Calculated properties

arsenic selenide in #12 | PBEsol+SOC | calculated largest gap near EF 0.535 eV | calculated ε(lowest unoccupied) − ε(highest occupied) 0.535 eV [measured: As2Se3 (amorphous): optical gap = 1.76 eV (298 K, Tauc gap)]
Cd4P7Te in #1, far configuration | hybrid DFT (HSE06) | calculated largest gap near EF 0.772 eV | calculated ε(lowest unoccupied) − ε(highest occupied) 0.772 eV
BrCl3Sb in #1, tellurium substituting for bromine (Te_{Br}) (site 1 of 2), sublattice concentration 1/6 | DFT-LDA | calculated largest gap near EF 1.425 eV | calculated ε(lowest unoccupied) − ε(highest occupied) 0.554 eV
Cd4MnS4Se in I-4 | DD-r²SCANH | calculated largest gap near EF 2.057 eV | calculated ε(lowest unoccupied) − ε(highest occupied) 2.057 eV | maximum local spin moment 4.460 Bohr magnetons
BaHfSe3 in #63, neutral hydrogen at an interstitial site (H_{i}), 30-atom supercell | DFT (PBEsol) | calculated largest gap near EF 0.372 eV | calculated ε(lowest unoccupied) − ε(highest occupied) 0.000 eV
BaBS3 in P1 | AM05 | calculated largest gap near EF 1.738 eV | calculated ε(lowest unoccupied) − ε(highest occupied) 1.738 eV
BiMg3O15Ti5 in #1, far configuration | LDA+U (remark: doubtful) | calculated largest gap near EF 1.187 eV
NaRhSe2 in R-3m | hybrid DFT (HSE06) | calculated largest gap near EF 1.647 eV | calculated ε(lowest unoccupied) − ε(highest occupied) 1.647 eV
Be6BrCd2Te11Zn4 in #156, far configuration | r²SCAN0 (remark: doubtful) | calculated largest gap near EF 2.312 eV
Al21As9P10Si2 in #1, near pair | DFT-LDA | calculated largest gap near EF 0.739 eV | calculated ε(lowest unoccupied) − ε(highest occupied) 0.739 eV
Ba3BrInSe4 in #69, sulfur substituting for selenium (S_{Se}), sublattice concentration 1/16 | HSE12s | calculated largest gap near EF 3.192 eV | calculated ε(lowest unoccupied) − ε(highest occupied) 3.192 eV
S3SnSr in #63, antimony substituting for sulfur (Sb_{S}) (5-fold site), sublattice concentration 1/18 | hybrid DFT (HSE06) | calculated largest gap near EF 0.668 eV | calculated ε(lowest unoccupied) − ε(highest occupied) 0.668 eV | net spin magnetic moment per cell 1 Bohr magnetons | maximum local spin moment 0.424 Bohr magnetons
MoS3Te5W3 in #1, antimony substituting for sulfur (Sb_{S}) (site 3 of 3), sublattice concentration 1/6 | hybrid DFT (HSE06) | calculated largest gap near EF 0.269 eV | calculated ε(lowest unoccupied) − ε(highest occupied) 0.000 eV
FrNa2S4Sb in #121 | HSE12 | calculated largest gap near EF 3.858 eV | calculated ε(lowest unoccupied) − ε(highest occupied) 3.858 eV
GaInTe3 in #1, neutral indium monovacancy (V_{In}), 30-atom supercell | PBEsol+D3 | calculated largest gap near EF 0.685 eV | calculated ε(lowest unoccupied) − ε(highest occupied) 0.000 eV
AsGa2In5P6 in #8, cadmium substituting for indium (Cd_{In}) (site 1 of 5), doped with 20% cadmium | PBEsol+D3(BJ) | calculated largest gap near EF 0.559 eV | calculated ε(lowest unoccupied) − ε(highest occupied) 0.000 eV
BaAl2Se2Te2 in Cccm, neutral Al vacancy, 28-atom cell | PBE0 (remark: doubtful) | calculated largest gap near EF 1.558 eV
GaO2Tl in #46, magnesium substituting for thallium (Mg_{Tl}), sublattice concentration 1/8 | DFT (r2SCAN) | calculated largest gap near EF 1.589 eV | calculated ε(lowest unoccupied) − ε(highest occupied) 0.331 eV
Sc6InAlN8 in P-42m, neutral Sc vacancy (site 2 of 3), 32-atom cell | mBEEF (remark: doubtful: the cell, or its vacuum, may be too small for this result) | calculated largest gap near EF 0.984 eV
Zn10S2TeSe7 in P1, close pair | GW (G0W0@r²SCAN) | calculated largest gap near EF 2.408 eV | calculated ε(lowest unoccupied) − ε(highest occupied) 2.408 eV
kesterite-type CZGS, beryllium substituting for zinc (Be_{Zn}), sublattice concentration 1/4 | hybrid DFT (HSE06) | calculated largest gap near EF 2.060 eV | calculated ε(lowest unoccupied) − ε(highest occupied) 2.060 eV [measured: undoped Cu2ZnGeS4 (I-4): band gap = 2.25 eV (single crystal, spectroscopic ellipsometry at room temperature)]
At6Fr2Th in #225 | DFT (r2SCAN) | calculated largest gap near EF 3.069 eV | calculated ε(lowest unoccupied) − ε(highest occupied) 3.069 eV
PTO in #15, tin substituting for lead (Sn_{Pb}) (site 2 of 2), sublattice concentration 1/8 | RS-DDH | calculated largest gap near EF 4.057 eV | calculated ε(lowest unoccupied) − ε(highest occupied) 4.057 eV
GeS2Se4Sn2 in #12, bismuth substituting for tin (Bi_{Sn}), sublattice concentration 1/6 | HSE06+D3(BJ) | calculated largest gap near EF 0.329 eV | calculated ε(lowest unoccupied) − ε(highest occupied) 0.000 eV
Cr2GeMnS6 in #146, neutral hydrogen at an interstitial site (H_{i}), 30-atom supercell | DFT (r2SCAN) | calculated largest gap near EF 0.267 eV | calculated ε(lowest unoccupied) − ε(highest occupied) 0.000 eV
Ga5InSSe5 in #8, neutral selenium self-interstitial (Se_{i}), 36-atom supercell | HSE06+D3(BJ) | calculated largest gap near EF 1.775 eV | calculated ε(lowest unoccupied) − ε(highest occupied) 1.775 eV
Ba2CaS3 in P-3m1, Na substituting for Ba, 1 in 8 | DD-RSH-CAM (remark: doubtful: the k-mesh, or the interpolation on it, may be too coarse) | calculated largest gap near EF 3.364 eV | calculated ε(lowest unoccupied) − ε(highest occupied) 0.000 eV | net spin magnetic moment per cell 0.500 Bohr magnetons | maximum local spin moment 0.038 Bohr magnetons
chalcopyrite CdGeAs2 in I-42d, Sb substituting for As, 1 in 16 | optPBE-vdW | calculated largest gap near EF 0.203 eV | calculated ε(lowest unoccupied) − ε(highest occupied) 0.203 eV [measured: undoped CdGeAs2 (chalcopyrite, I-42d): band gap = 0.53 eV (298 K)]
hafnium trisulfide in #11, zirconium substituting for hafnium (Zr_{Hf}), sublattice concentration 1/12 | DD-RSH-CAM | calculated largest gap near EF 2.282 eV | calculated ε(lowest unoccupied) − ε(highest occupied) 2.282 eV [measured: undoped HfS3 (ZrSe3 type, P21/m): optical gap = 2.8 eV (optical absorption)]
Hf3TiS8 in R-3m, La substituting for Hf, 1 in 12 | rVV10 | calculated largest gap near EF 0.568 eV | calculated ε(lowest unoccupied) − ε(highest occupied) 0.000 eV
InGa5AlAs7 in Cm, S substituting for As (site 7 of 7), 1 in 21 | hybrid DFT (HSE06) | calculated largest gap near EF 1.083 eV | calculated ε(lowest unoccupied) − ε(highest occupied) 0.000 eV
Cd5Te7Zn2 in #160 | hybrid DFT (HSE06) | calculated largest gap near EF 1.552 eV | calculated ε(lowest unoccupied) − ε(highest occupied) 1.552 eV